First-principles data

Crystal & Space group & Case & observed & Theory & Remark & Calculated band gap [eV] \\
\hline
rhombohedral Zn$_5$CdSe$_6$ & R3m, No. 160 & - & Zn5CdSe6 (alloy, F-43m): band gap 2.43 eV (295 K, free-exciton photoluminescence) & r2SCAN & - & 1.44 \\
cubic HgRbKTe & F$\bar{4}$3m, No. 216 & - & - & HSE06 & - & 2.47 \\
hexagonal CdBaOSe & P6$_3$mc, No. 186 & - & - & LDA & - & 1.56 \\
orthorhombic CuLaCa & Cmcm, No. 63 & - & - & HSE12 & - & 0.00 \\
rhombohedral NiBa$_3$O$_4$ & R$\bar{3}$c, No. 167 & uniaxial [11$\bar{2}$0] strain of +1.2% & - & HSE06 & - & 3.52 \\
Fe2RuCd3 & P4/mmm & - & - & HSEsol & doubtful: the cell isn't fully relaxed & 0.00 \\
Pb3HgTe4 & Pm & - & - & HSE06 & - & 0.87 \\
orthorhombic VCdCuO$_4$ & Cmcm, No. 63 & - & - & r²SCAN-L & - & 1.10 \\
MgZn2Sc2O6 & R3m & on the lattice of MgZn2In2O6 & - & HISS & - & 4.88 \\
orthorhombic TiGeSi$_2$O$_8$ & Immm, No. 71 & biaxially strained by -0.8% in the (001) plane & - & HSE06 & - & 3.53 \\
rhombohedral ordered Cd$_{0.25}$Hg$_{0.25}$Zn$_{0.5}$S & R3m, No. 160 & uniaxial strain ∥ [11$\bar{2}$0]: -4.5%, transverse dimensions constant & - & DD-r²SCANH & - & 1.95 \\
tetragonal TlRb$_3$Cl$_4$ & I4/mmm, No. 139 & biaxially strained by -3% in the (100) plane & - & rev-vdW-DF2 & - & 3.61 \\